Calculated properties

| Crystal | Symmetry | Theory | Remark | Result | lab value |
|---|---|---|---|---|---|
| FePt2Pd | P4/mmm | r2SCAN-L | not the ground state | magnetic moment 0.99 μB per atom | - |
| Ca2 F2 Na2 Se1 Te1 | P4mm | r2SCAN | - | total (electronic + ionic) dielectric constant 15.0 | - |
| Cs1 Ir1 Se2 | R-3m | HSE06 | - | calculated band gap 1.94 eV | - |
| NaF2H | P63/mmc | TM | - | volume per atom 11.4 Å3/atom | NaF2H (R-3m): volume 11.98 Å³/atom (diffraction) |